Simulation summary

C14 HfAl2 (P63/mmc), neutral Al-on-Hf antisite, 36-atom cell by r2SCAN meta-GGA → D(E) averaged from about 0.4 eV below to about 0.4 eV above E_F 0.361 states/eV per atom
Al1 Mg2 Nb1 O6 (R3, No. 146), Cu dopant on a Mg site (CuMg) (site 2 of 2), site fraction 1/8 by DFT (PBE) → a-axis lattice constant 5.091 angstrom, cell length c 13.98 angstrom, mean dopant–neighbour distance over the 6 closest atoms 2.136 angstrom, relative variation of the volume per atom 0.058 %
Cu3Sn (P63/mmc), Zn substituting for Sn, 1 in 6 by DFT-LDA (remark: doubtful: it includes the strain energy of another functional's geometry) → energy of substitution -0.04 eV
B4 Mo1 (Immm, No. 71), Cd dopant on a B site (CdB), site fraction 1/20 by r2SCAN meta-GGA (remark: doubtful: it includes the strain energy of another functional's geometry) → energy of substitution 4.11 eV
C1 Hf2 O1 (R-3m, No. 166) by DFT (PBEsol) → a-axis lattice constant 3.223 angstrom, cell length c 15.86 angstrom
Zn3STe2 (I-4m2), (100) surface, 6.3 Å film by HSE06 hybrid DFT → E_vac − E_CBM 3.46 eV
In2 Te5 (I4/m, No. 87) by DFT (PBEsol) (remark: doubtful) → average ε_∞ 16.15, isotropically averaged refractive index n(λ → ∞) 4.018
Cu3 K1 O2 (R-3m, No. 166), neutral O vacancy (VO), 24-atom supercell, referenced to the pure elements by DFT (PBEsol) (remark: doubtful) → ΔE_f 3.00 eV
Mg2 Sn1, (111)-oriented slab, film thickness ~12 Å by DFT (PBE) → ionization energy 3.39 eV
Al1 Mg1 Mo4 (C2/m, No. 12), neutral antisite Al on the Mg sublattice (AlMg), 36-atom supercell, referenced to the pure elements by DFT (PBEsol) → ΔE_f -1.45 eV
Mo1 N2 Ti3 (010) surface (Imm2, No. 44), 6.2 Å thick layer by optB88-vdW (remark: doubtful: it includes the strain energy of another functional's geometry) → surface energy per unit area 2.12 J m-2
S6 Sn2 Zr1 (C2/m, No. 12), nanosheet, 2 monolayers by HSE06@PBE → ionization energy 7.20 eV
Ru5Rh2 (C2/m) by DFT (PBEsol) → V/N 13.4 A^3/atom
Hf3 O8 Ti1 (Immm, No. 71) by DFT (PBE) → mean interatomic distance between hafnium and its 6 nearest neighbouring atoms 2.089 angstrom
monoclinic Ag2CO3 by DFT (PBE) → a-axis lattice constant 3.351 angstrom, lattice constant b 9.747 angstrom, cell length c 5.061 angstrom, mass density 5.595 g/cc, mean NN distance 1.604 angstrom, conventional-cell β 98.00 degrees [experiment: a = 4.852, b = 9.553, c = 3.255 Å (diffraction structure refinement, on the paper's own axes), density = 6077 kg/m³ (298 K)]
t-HfO2 (100) surface, 8.8 Å thick layer by DFT-LDA → calculated lowest direct band-gap energy E_dir 3.287 eV [experiment: bulk HfO2 (phase not stated): smallest direct gap = 5.9 eV]
B1 Ga1 P2 (P3m1, No. 156) by DFT (PBEsol) (remark: doubtful) → static dielectric constant κ 11.2
SnGe2N4 (Imma), C substituting for N (next to 3 Ge and 1 Sn), 1 in 16 by PBE+D3 → calculated occupied-unoccupied gap 0.000 eV
Pb1 Te1, (010)-oriented slab, approximately 8 Å thick, with S on the outermost Te sites by HSEsol → E_vac − E_CBM 4.20 eV
Al3 As6 Ga1 In5 Sb3 (P31m, No. 157) by DFT (PBEsol) → V/N 27.8 A^3/atom
Cl2 K1 Na1 (11-20) surface (R-3m, No. 166), 6.4 Å thick layer by DFT-LDA → E_vac − E_CBM 2.08 eV
Hf1 O4 Ti1 (100) surface (P-421m, No. 113), 7.0 Å thick layer by DFT (PBE) → ionization energy 7.35 eV
Hf1 O1 S1 (001) surface (P213, No. 198), 8.5 Å thick layer by PW91 (remark: doubtful: it includes the strain energy of another functional's geometry) → surface energy per unit area 1.54 J m-2
Hf1 S4 Zr1 (C2/m, No. 12), nanosheet, 4 monolayers by PBE+D3(BJ) → E_vac − E_CBM 5.35 eV